DFT results

AlSb
functional: GGA-PBEsol
volume: 29.3 Å³ per atom
experiment: volume = 28.86 Å³/atom (diffraction)

Ti3ZrO8 (C2/m)
functional: optB88-vdW
volume: 11.2 Å³ per atom

MgNaF3 (Cmcm)
functional: PET-MAD-S 1.6 (machine-learned potential)
volume: 10.9 Å³ per atom
experiment: MgNaF3 (Pnma): volume = 11.21 Å³/atom (200 K, diffraction)

wulfenite (MoPbO4) (I4_1/a)
functional: GGA-PBEsol
volume: 14.7 Å³ per atom
experiment: volume = 14.88 Å³/atom (diffraction)

In2TeSe (R3m)
functional: PBE+D3(BJ)
volume: 32.1 Å³ per atom

Ag2S (Cmcm)
functional: r²SCAN
volume: 20.4 Å³ per atom
experiment: Ag2S (P21/c): volume = 18.90 Å³/atom (diffraction)

LaThW2B8 (Amm2)
functional: GGA-PBEsol
volume: 11.2 Å³ per atom

chalcopyrite GaAgSe2 (I-42d)
functional: GGA-PBEsol
volume: 24.3 Å³ per atom
experiment: volume = 24.42 Å³/atom (diffraction)

AlCo3Fe2 (P4/mmm)
functional: GGA-PBE
volume: 11.6 Å³ per atom

AgCa (R-3m)
functional: LDA
volume: 22.8 Å³ per atom
experiment: AgCa (Cmcm): volume = 27.22 Å³/atom (diffraction)

ZnTe (P6_422)
functional: GGA-PBEsol
volume: 25.1 Å³ per atom
experiment: ZnTe (F-43m): volume = 28.08 Å³/atom (diffraction)

Ge2Si (C2/m)
functional: PET-OMat-S (machine-learned potential)
volume: 22.5 Å³ per atom